CaMgCl4 (P2/m) by r2SCAN+rVV10 → configurational energy (P-3m1 ordering taken as zero) -14.22 meV atom⁻¹
SmY (P63/mmc) by PBEsol (remark: not the ground state) → B_0 29 GPa
HfNb2CN2 (I4mm) by PBE → V/N 11.3 Å3/atom
AlBN2 (P3m1), -1.2% uniaxial strain along [0001] by PBEsol → strain energy 2.239 meV atom⁻¹, uniaxial tensile stress (negative in compression) -7.175 GPa
BiInSe2Te, 2D sheet, isotropic in-plane strain of -0.5% by revPBE+D3 (remark: doubtful) → E_vac − E_CBM 4.73 eV
LaBiGa2O6 (P4/mmm, no. 123), pressure: 5 GPa by PBE → calculated VBM–CBM gap 2.66 eV
Bi2SbAsSe3Te3, sheet by r2SCAN+SOC → conduction-band effective mass 0.18 m0
CrVO4-type PVO4 (Cmcm), no spin by r2SCAN → V/N 10.1 Å3/atom [lab value: PVO4 (Cmcm): volume 10.65 Å³/atom (diffraction)]
CuInAsCl (I212121), -1% biaxial strain in the (100) plane by PBEsol → V/N 23.9 Å3/atom
V2S3Se (P3m1, no. 156), lattice fixed to that of Hf2S3Se by PBE+D3(BJ) (remark: doubtful) → average DOS within approximately ±0.2 eV of the Fermi level 0.424 states/eV per atom, near-E_F spin polarization 44.98 %
fcc Cu by SevenNet-l3i5 (machine-learned potential) → B_0 155 GPa [lab value: bulk modulus 131 GPa (approximate)]
Mg2CdZnO4 (P4/mmm, no. 123), pressure: 3 GPa by PBEsol (remark: without LO-TO splitting) → top zone-centre optical mode 579 cm-1
Au2MnSnS4 (I-42m, no. 121) by PBEsol → magnetic moment per atom 0.57 μB per atom
InAlAsSb (R3m, no. 160) by PBE → lowest optical phonon frequency at Γ (imaginary shown as negative) 45.97 cm-1
LuPdGa2 (Cmmm, no. 65), lattice fixed to that of LaPdGa2 by PBE → mean distance to the closest neighbouring atom 2.720 Å, average distance from the Lu site to its 14 nearest neighbors 3.358 Å
Be2MgZn2O5 (Cm, no. 8) by CHGNet 0.3.0 (machine-learned potential) → V/N 9.9 Å3/atom